First-principles data

Compound; Space group; System; Theory; Remark; Result; experiment
scandium aluminum indium nitride Sc4AlInN6; C2, No. 5; Si_N center (site 1 of 3), 1 of 24 replaced; r2SCAN; -; "total magnetization of the cell 1 Bohr magnetons; largest single-site spin moment (m_max) 0.194 Bohr magnetons"; -
Al2As4GaIn3P2; P1, No. 1; -; HSE06@PBE; -; calculated band gap 1.46 eV; -
zirconium silver zinc carbide ZrAgZnC2; I-4m2, No. 119; (100) surface, 4.1 Å thick layer; PBE; -; "mean nearest-neighbor separation 2.053 angstrom; film thickness t from the outermost nuclear positions 3.572 angstrom; minimum atomic pair distance r_min 2.047 angstrom"; -
Si (110) surface; C2/m, No. 12; 10.2 Å film with H-terminated surfaces; HSE06@PBE; -; E_vac − E_CBM 3.19 eV; -
orthorhombic GePd (010) surface; -; 7.2 Å thick layer; PBE; -; work function 4.48 eV; -
InGaNAs; P3m1; (11-20) surface, 3.8 Å film; PET-MAD-S 1.6 (machine-learned potential); -; surface formation energy 0.48 J m⁻²; -
wurtzite AlN; P63mc, No. 186; C_N center, 1 of 18 replaced; PBEsol; -; "total magnetization of the cell 0.998 Bohr magnetons; largest single-site spin moment (m_max) 0.274 Bohr magnetons"; -
Ge3Si5Sn2; R3m, No. 160; Sb_Sn center (next to 4 Si), Sb doping level: 16.7%; PBEsol; -; density of electronic states g(E) within roughly 0.4 eV on either side of the Fermi level 0.201 states/eV per atom; -
2H-CSi; -; ε_biaxial = -0.75%, strain plane (0001); r2SCAN; -; "length of lattice vector a 3.052 angstrom; c-axis length 5.055 angstrom"; unstrained CSi (2H, P63mc): a = 3.081, c = 5.037 Å (300 K)
MgAl2 intermetallic; Cmmm, No. 65; V_Al (q = 0) center (site 3 of 3), 36-atom host supercell, Mg-rich regime; PBEsol; doubtful: it includes the strain energy of another functional's geometry; energy of formation 0.83 eV; -
alpha-Ge3N4; -; C_N center (site 3 of 4), 1 of 16 replaced; HSE06@PBE; -; "calculated widest band gap in the vicinity of the Fermi level 1.970 eV; calculated gap between the highest occupied and lowest unoccupied levels 1.970 eV; total magnetization of the cell 1 Bohr magnetons; largest single-site spin moment (m_max) 0.249 Bohr magnetons"; -
rutile MgF2; P42/mnm; -; HSE06@PBE; -; calculated smallest direct gap 9.459 eV; band gap = 12.4 eV (reflectance)